Calculated properties

According to HSE06 hybrid DFT, CrHf4N4 [I4/m, #87] (remark: doubtful: it includes the strain energy of another functional's geometry) has a formation energy of -1.38 eV per atom.
At the r2SCAN+SOC level, Ta4HfC5 [I4/m, #87] shows a formation energy of -0.83 eV per atom.
At the MS1 level, a neutral Mg interstitial in Mg4Au2In [R-3m] (28-atom cell, from the pure elements) shows a formation energy of -0.03 eV.
At the DFT-LDA level, a neutral V(F) center in AlIrF6 [R-3, #148] (supercell size: 32 atoms, reference: pure elements) (remark: doubtful: it includes the strain energy of another functional's geometry) shows a formation energy of 5.59 eV.
According to DFT (PBEsol), the (100) surface of Ga2CuAsTe2 [I-4m2, #119] (d_slab = 8.3 Å) has an ionization energy of 4.10 eV.
At the HSE03 level, the (10-10) surface of NbNi2 [P63/mmc] (4.1 Å film) (remark: doubtful: it includes the strain energy of another functional's geometry) shows a surface energy of 2.23 J/m².
At the vdW-DF-cx level, an As(Ni) center (11-fold site) in Ni2Ge [P63/mmc, #194] (on 1 of 24 sublattice sites) (remark: doubtful: it includes the strain energy of another functional's geometry) shows a substitution energy of 2.55 eV.
At the DFT-LDA level, a neutral V(Ag) center (6-fold site) in In6Ag7 [R-3m, #166] (supercell size: 26 atoms, chemical potential limit: Ag-rich) (remark: doubtful: it includes the strain energy of another functional's geometry) shows a formation energy of 0.92 eV.
At the vdW-DF2 level, a Fe(In) center (site 1 of 2) in bixbyite In2O3 [Ia-3, #206] (on 1 of 16 sublattice sites) shows a calculated gap between filled and empty levels of 0.486 eV.
According to r2SCAN+SOC, a Hf(Ti) center in Cu4RhTi [F-43m, #216] (on 1 of 4 sublattice sites) has a density of states within about 0.4 eV of the Fermi level of 0.611 states/eV per atom.
At the DFT (PBEsol) level, the (110) surface of Fe3RuTi4 [P4/mmm, #123] (d_slab = 8.4 Å) shows a work function of 4.62 eV.
According to r2SCAN meta-GGA, the (110) surface of SnIn2S [I-42d, #122] (d_slab = 6.6 Å) has a mean distance to the nearest neighbour of 2.660 Å, a distance between the film's outermost nuclei of 6.056 Å and a shortest distance between two atoms of 2.566 Å.
At the DFT (PBEsol) level, the (11-20) surface of CoFe5Mn2 [P3m1, #156] (d_slab = 4.9 Å) (remark: doubtful: the cells may differ in a second way, such as a distortion that only some of them made, so their differences needn't come from the stated change) shows a work function of 4.16 eV.
According to DFT (PBEsol), Ir substituting for Co in CaCoGa4 [P21/m] (1 in 4) has a substitution energy of -0.52 eV.
According to DFT-LDA, Hg2CdSTe2 [Imm2, #44] (remark: doubtful: it includes the strain energy of another functional's geometry) has a formation energy of -0.24 eV per atom.
At the PBEsol+DMFT level, a neutral Pd(As) center (site 2 of 3) in Pd3MnCa2As4 [P-4m2, #115] (30-atom host supercell) shows a largest lasting moment of a d shell in the paramagnet of 3.665 μB and a largest instantaneous moment of a d shell of 3.796 μB.
At the DFT (PBEsol) level, the (0001) surface of Hf2Se [P63/mmc, #194] (d_slab = 12.2 Å) shows a surface energy of 2.55 J/m².
According to HSE06@PBE, a sheet of epsilon-InSe [P-6m2, #187] (2-layer-thick film) has a calculated smallest direct gap of 1.736 eV. As measured, InSe (P-6m2) has an optical gap of 1.9 eV (film, 2 layers, 300 K, photoluminescence).
At the r2SCAN+SOC level, the (11-20) surface of Au2SbTe [R-3m, #166] (d_slab = 6.1 Å) shows a surface energy of 0.50 J/m².
At the HSE06 hybrid DFT level, Cu2GeS3 [Imm2, #44] (remark: doubtful) shows a calculated band gap of 0.65 eV. In experiments on Cu2GeS3 (Cc), the band gap is 1.59 eV (exciton photoluminescence).
At the r2SCAN meta-GGA level, a neutral Nb(Cu) center in CuRh2Nb [P4/mmm, #123] (supercell size: 32 atoms, reference: pure elements) shows a formation energy of 0.74 eV.
According to HSE06 hybrid DFT, a Ga(Sn) center in SnIrNb6 [Pm-3, #200] (on 1 of 4 sublattice sites) has a density of states within about 0.4 eV of the Fermi level of 0.737 states/eV per atom.
According to DFT (PBEsol), a Ta(W) center in WK2O3S [P-1, #2] (on 1 of 4 sublattice sites) has a net spin moment of the cell of 1 μB and a largest spin moment on one atom of 0.388 μB.
According to r2SCAN meta-GGA, the (100) surface of Hg2CdS3 [Cmc21, #36] (d_slab = 18.6 Å) has a surface energy of 0.20 J/m².
According to DFT-LDA, a P(Se) center in CdMg3Se4 [P-43m, #215] (on 1 of 16 sublattice sites) (remark: doubtful: it includes the strain energy of another functional's geometry) has a substitution energy of 2.83 eV.
According to rev-vdW-DF2, the (10-10) surface of GaRu3Ti2 [P-3m1, #164] (d_slab = 11.1 Å) has a work function of 4.37 eV.
At the DFT-LDA level, the (10-10) surface of PtRu4 [P63/mmc, #194] (d_slab = 9.4 Å) (remark: doubtful: it includes the strain energy of another functional's geometry) shows a surface energy of 3.36 J/m².
According to r2SCAN meta-GGA, Zr4C2NO [Cmmm] has a density of states within about 0.4 eV of the Fermi level of 0.272 states/eV per atom, a shear modulus (Hill average) of 158.7 GPa, a Young's modulus (Hill average) of 388.5 GPa, an energy of mixing from Zr4C3O and Zr4N3O in the Cmmm structure of -8.570 meV/atom, a Poisson's ratio (Hill average) of 0.224 and a longitudinal speed of sound in a polycrystal of 8.027 km/s.
According to r2SCAN+rVV10, a Pb(Ga) center (site 1 of 3) in Al5Ga3P8 [R3m, #160] (on 1 of 9 sublattice sites) (remark: doubtful) has a net spin moment of the cell of 0.250 μB and a largest spin moment on one atom of 0.030 μB.
According to DFT (PBEsol), BiSc4Te3 [I4/mmm, #139] has a volume of 24.8 Å³ per atom.
At the DFT (PBEsol) level, the (10-10) surface of NiInF6 [R-3, #148] (d_slab = 5.8 Å) shows a surface energy of 0.53 J/m².
According to r2SCAN meta-GGA, Al3InP3Sb [R3m, #160] has a hole mass (harmonic mean over directions) of 0.281 m_e.